PBE predicts that chalcopyrite beryllium silicon nitride (P = 2.5 GPa) has a mean atomic volume of 8.4 A^3/atom. In the lab, BeSiN2 (Pna21) at ambient pressure shows a volume of 8.36 Å³/atom (diffraction).

PBEsol gives Al3P2As in No. 8 a bulk modulus of 82 GPa.

PET-OMat-S (machine-learned potential) gives PtNiAl3 in No. 156 (biaxially strained by -1.5% in the (11-20) plane) a mean atomic volume of 14.8 A^3/atom.

PBEsol predicts that rutile molybdenum(IV) oxide in No. 136 has a net spin moment of 0.61 μ_B/atom.

PBEsol gives SnGeTe2 in R-3m (+2% biaxial strain in the (11-20) plane) a unit-cell edge length c of 21.61 Å, a volumetric mass density of 6.361 g/cm^3, an average distance from each atom to its closest neighbor of 3.025 Å, a minimum first-shell coordination distance d_min of Ge of 2.985 Å, a distance from germanium to the furthest atom in its first coordination sphere of 3.034 Å and an out-of-plane strain normal to (11-20) of -1.156 %.

r2SCAN+D3(BJ)-ATM predicts that ordered Mg0.25Zn0.75S in No. 156 has a mean atomic volume of 20.1 A^3/atom.

PBEsol gives ordered TiSi0.5Ge1.5 in No. 21 a density of states N(E) averaged over approximately EF ± 0.4 eV of 0.357 states/eV per atom and an energy relative to the ordered C2 structure of -2.362 meV/atom.

PBEsol predicts that ordered Tl3Si0.5Ge0.5F7 in No. 65 has a mean atomic volume of 16.6 A^3/atom.

PBEsol predicts that La3Sc2N5 in No. 12 (biaxially strained by +1% in the (001) plane) has a lattice parameter along the a axis of 11.90 Å, a lattice parameter b of 3.502 Å, a unit-cell edge length c of 8.571 Å, a volumetric mass density of 6.179 g/cm^3, an average distance from each atom to its closest neighbor of 2.338 Å and a minimum first-shell coordination distance d_min of Sc of 2.191 Å.

PET-OMat-S (machine-learned potential) gives ordered Sc0.5In0.5N in No. 38 a formation enthalpy of -0.81 eV atom⁻¹.

r2SCAN gives HfNb3S8 in No. 10 (remark: doubtful: it includes the strain energy of another functional's geometry) an energy relative to the ordered P-3m1 structure of 0.041 meV/atom.

PBE predicts that Sr3Bi4 in Fdd2 has a mean atomic volume of 38.3 A^3/atom.

PET-OMat-S (machine-learned potential) gives CdMnSeTe in R-3m (remark: doubtful: it relaxed to a cell whose proportions differ from the given one's by over 8%) a mean atomic volume of 24.1 A^3/atom.

r2SCAN gives PtIrSi in No. 216 (remark: doubtful: it includes the strain energy of another functional's geometry) a formation enthalpy of -0.06 eV atom⁻¹.

WC gives ordered In0.5Ga0.5N in No. 156 (remark: doubtful: the gap is so narrow that the bands may be inverted) a directionally averaged hole effective mass (harmonic mean) of 0.111 mₑ.

MACE-MPA-0 (machine-learned potential) predicts that ordered Ca0.5Sr0.5ZrO3 in No. 25 has a lowest Γ-point phonon frequency excluding acoustic modes (imaginary reported as negative) of 80.92 cm^-1.

r2SCAN predicts that rhombohedral ferric fluoride (remark: not the ground state) has a mean atomic volume of 12.2 A^3/atom. In the lab, it shows a volume of 12.98 Å³/atom (diffraction).

rev-vdW-DF2 gives AlSb in P4/nmm a lattice parameter along the a axis of 3.136 Å, a unit-cell edge length c of 9.384 Å, a volumetric mass density of 5.354 g/cm^3 and an average distance from each atom to its closest neighbor of 2.978 Å. Measurements on AlSb (F-43m) find a density of 4.26 g/cm³ (300 K).

PET-OMat-S (machine-learned potential) predicts that CoNi4Si10 in No. 71 has a mean atomic volume of 13.1 A^3/atom.

PBE predicts that NbZrSi2O8 in No. 119 has a mean atomic volume of 11.0 A^3/atom.

HSE03 gives ScAl3O6 in R3 (+1.2% uniaxial strain along [0001]) a theoretical Eg (direct) of 7.085 eV.

r2SCAN predicts that LuIn3 in No. 221 has a volumetric mass density of 9.068 g/cm^3, an average distance from each atom to its closest neighbor of 3.228 Å, a lattice parameter along the a axis of 4.565 Å and an average of the 12 shortest interatomic distances from the Lu site of 3.228 Å. Experiment gives it a = 4.553 Å (diffraction).

PBE gives Pb3Zn2S4Se in No. 8 (constrained to the Pb3Sn2S4Se lattice) a theoretical Eg (direct) of 1.088 eV.

HSE06 predicts that LaYO3 (lanthanum yttriate) in No. 156 has a theoretical Eg (direct) of 5.995 eV.